{"compound": "cubic MoC", "space_group": "Fm-3m", "method": "r2SCAN", "V/N [A^3/atom]": 10.4}
{"compound": "Al1 Ga2 Ni3", "space_group": "P6/mmm", "method": "r2SCAN", "V/N [A^3/atom]": 13.8}
{"compound": "o-SiP2", "space_group": "Pbam", "method": "r2SCAN", "V/N [A^3/atom]": 22.0, "lab value": "SiP2 (Pa-3): volume 15.36 Å³/atom (diffraction)"}
{"compound": "B1 Be2 Co2 Ni1", "space_group": "P-3m1", "method": "r2SCAN", "V/N [A^3/atom]": 8.1}
{"compound": "Li2 Pd1", "space_group": "P6/mmm", "method": "r2SCAN", "V/N [A^3/atom]": 13.8, "lab value": "volume 14.09 Å³/atom (diffraction)"}
{"compound": "Cs2 Na1 O4 P1", "space_group": "P21/m", "method": "r2SCAN", "V/N [A^3/atom]": 18.1}
{"compound": "Cu4 Pt1 Zn2", "space_group": "Immm", "method": "PBEsol", "V/N [A^3/atom]": 12.4}
{"compound": "Br1 La1", "space_group": "R-3m", "method": "r2SCAN+rVV10", "V/N [A^3/atom]": 35.9}
{"compound": "Be2 P3 Sc2", "space_group": "R-3m", "method": "r2SCAN", "V/N [A^3/atom]": 15.5}
{"compound": "Ba1 Pb1 S2", "space_group": "R-3m", "method": "r2SCAN+rVV10", "V/N [A^3/atom]": 29.4}
{"compound": "K3RhAs", "space_group": "P4/nmm", "method": "r2SCAN", "V/N [A^3/atom]": 43.7}
{"compound": "wolframite-type MgMoO4", "space_group": "P2/c", "method": "r2SCAN", "V/N [A^3/atom]": 10.9, "lab value": "MgMoO4 (C2/m): volume 13.23 Å³/atom (293 K, diffraction)"}
{"compound": "NaBaLuF6", "space_group": "P1", "method": "r2SCAN", "V/N [A^3/atom]": 17.9}
{"compound": "B2 Be1 S4", "space_group": "I-42m", "method": "r2SCAN", "V/N [A^3/atom]": 14.0}
{"compound": "H1 Li2 N1", "space_group": "Pnma", "method": "r2SCAN", "V/N [A^3/atom]": 8.3}
{"compound": "Ge2 Y1", "space_group": "I41/amd", "method": "r2SCAN", "V/N [A^3/atom]": 21.6}